Calculated properties

Formula & Symmetry & System & lab value & Functional & Remark & Result \\
\hline
RuMnCl$_6$ & C2/m & - & - & MACE-MPA-0 (machine-learned potential) & doubtful: it includes the strain energy of another functional's geometry & formation enthalpy -0.81 eV atom⁻¹ \\
Ge$_3$Si & P2$_1$/m & +1% biaxial strain parallel to (001) & - & HSE & - & calculated energy band gap 0.51 eV \\
ReCaF$_6$ & R$\bar{3}$ & - & - & GGA-PBEsol & - & strong-absorption edge at α = 10 × 10⁴ cm⁻¹ 5.685 eV; spectral reflectance at 589 nm 4.208 %; refractive index at 589 nm 1.516; k (589 nm) 0.000; k (193 nm) 0.931 \\
RuTlAgF$_6$ & F$\bar{4}$3m & - & - & r²SCAN & - & net spin moment 0.22 μB per atom \\
Zr3O & R-3c & +2.25% uniaxial strain along [11-20], other dimensions held & - & GGA-PBEsol & - & DOS within ~0.2 eV of E$_F$ 0.459 states/eV per atom; elastic strain energy 5.775 meV atom⁻¹; longitudinal stress in uniaxial tension (+) or compression (−) 4.602 GPa \\
Bi$_2$CF$_2$ & P$\bar{3}$m1 & - & - & r²SCAN & without LO-TO splitting & top zone-centre optical mode 366 cm-1 \\
PtW$_3$ & Pm$\bar{3}$n & - & - & SCAN & doubtful: it includes the strain energy of another functional's geometry & formation enthalpy -0.05 eV atom⁻¹ \\
C$_{20}$H$_{14}$F$_4$O$_4$ & P$\bar{1}$ & 0.5 GPa & C20H14F4O4 (P-1) at ambient pressure: volume 10.13 Å³/atom (203 K, diffraction) & HSE06+D3(BJ) & - & atomic volume 9.8 Å³/atom \\